Computed values

formula & space group & system & method & remark & result & observed \\
\hline
Ca4PrO(BO3)3 & Cm & - & BLYP & - & enthalpy of formation -3.12 eV atom⁻¹ & - \\
RbH2PO4 & I-42d & - & r²SCAN+D4 & - & enthalpy of formation -1.97 eV atom⁻¹ & formation enthalpy -1562.9 kJ/mol (298 K) \\
TbScO3 & Pnma & on the r2SCAN structure & r²SCAN0 & 4f levels left out & computed E$_{gap}$ 7.50 eV & TbScO3 (Pnma): optical gap 5.61 eV (extrapolated as a direct edge, at an unstated temperature, by spectroscopic ellipsometry, on a film) \\
C16 NiZr$_2$ & - & - & BEEF-vdW & - & enthalpy of formation -0.33 eV atom⁻¹ & formation enthalpy -93.61 kJ/mol (298 K, direct synthesis calorimetry) \\
chalcopyrite ZnGeP$_2$ & I$\bar{4}$2d, No. 122 & - & DFT-LDA & - & mean atomic volume 19.2 Å^3/atom & volume 20.05 Å³/atom (diffraction) \\
C49 ZrSi$_2$ & - & - & PBE+D3 & - & unit-cell parameter a 3.665 Å; cell parameter along the b axis 14.530 Å; lattice constant c 3.644 Å & a = 3.72, b = 14.76, c = 3.67 Å (diffraction, on the paper's own axes) \\
TiLi$_2$GeO$_5$ & P4/nmm, No. 129 & - & RPBE & of the electrons alone, at long wavelengths & refractive index 1.90; optical anisotropy Δn 0.128 & - \\
CaB3O3(OH)5·4H2O & P21/c & - & r²SCAN+rVV10 & - & enthalpy of formation -1.67 eV atom⁻¹ & - \\
Ba2YCu3O7 & Pmmm & - & r²SCAN+D3 & - & enthalpy of formation -2.09 eV atom⁻¹ & formation enthalpy -2660 kJ/mol (solution calorimetry) \\
olivine-type Mg$_2$GeSe$_4$ & - & - & GGA-PBEsol & - & computed E$_{gap}$ 1.37 eV & band gap 2.02 eV (orthorhombic, single crystal) \\
marcasite-type OsP$_2$ & - & - & B3LYP & - & unit-cell parameter a 5.134 Å; cell parameter along the b axis 5.963 Å; lattice constant c 2.982 Å & a = 5.101, b = 5.902, c = 2.918 Å (on the paper's own axes) \\
Zn$_2$CaP$_2$ & P$\bar{3}$m1, No. 164 & with r2SCAN cell and atomic positions & G0W0@PBE & - & computed E$_{gap}$ 1.63 eV & - \\